Calculated properties

Q: What does PBEsol give for cubic TaGe (F-43m, no. 216) (remark: without LO-TO splitting)?
A: The highest optical phonon frequency at Γ is 243 cm-1.

Task: estimate the PET-OMat-S (machine-learned potential) result for Ti2MnSn (Fm-3m) (remark: without LO-TO splitting).
Answer: highest optical phonon frequency at Γ 241 cm-1

Q: What does r²SCAN give for rutile tungsten dioxide (P4_2/mnm, no. 136) (remark: without LO-TO splitting)?
A: The highest optical phonon frequency at Γ is 722 cm-1.

Task: estimate the PET-OMat-S (machine-learned potential) result for In5AlSb6 (Immm) (remark: without LO-TO splitting).
Answer: highest optical phonon frequency at Γ 206 cm-1

Task: estimate the PBEsol result for rhombohedral ScInN2 (R-3m, no. 166) (+1% equibiaxial strain in (0001)) (remark: without LO-TO splitting).
Answer: highest optical phonon frequency at Γ 597 cm-1

Q: What does PBEsol give for anti-CdI2-type tantalum hemicarbide ((0001) in-plane biaxial strain of +2%, no out-of-plane cell relaxation) (remark: without LO-TO splitting)?
A: The highest optical phonon frequency at Γ is 633 cm-1.

Task: estimate the PW91 result for Na3P (Fm-3m) (on the lattice of Na3As) (remark: without LO-TO splitting).
Answer: highest optical phonon frequency at Γ 165 cm-1

Task: estimate the PBEsol+D3(BJ) result for rock-salt cesium bromide ((001) in-plane biaxial strain of -4.5%, no out-of-plane cell relaxation) (remark: without LO-TO splitting).
Answer: highest optical phonon frequency at Γ 120 cm-1
As measured, unstrained CsBr (Pm-3m) has a highest zone-centre phonon of 76.39 cm⁻¹ (measured phonon dispersion).

Task: estimate the PBE result for 4H-Ge (P63/mmc) (remark: without LO-TO splitting).
Answer: highest optical phonon frequency at Γ 274 cm-1
In the lab, Ge (diamond cubic, Fd-3m) shows a highest zone-centre phonon of 300.5 cm⁻¹ (300 K, micro-Raman spectroscopy).

Q: What does PBE give for CrMoO6 (P4mm) (remark: without LO-TO splitting)?
A: The highest optical phonon frequency at Γ is 1027 cm-1.

Q: What does PBEsol give for cubic BaCaTi2O6 (Fm-3m, no. 225) (remark: without LO-TO splitting)?
A: The highest optical phonon frequency at Γ is 803 cm-1.

Task: estimate the Stillinger-Weber (force field) result for trigonal Zn3SeTe2 (P3m1, no. 156) (remark: without LO-TO splitting).
Answer: highest optical phonon frequency at Γ 310 cm-1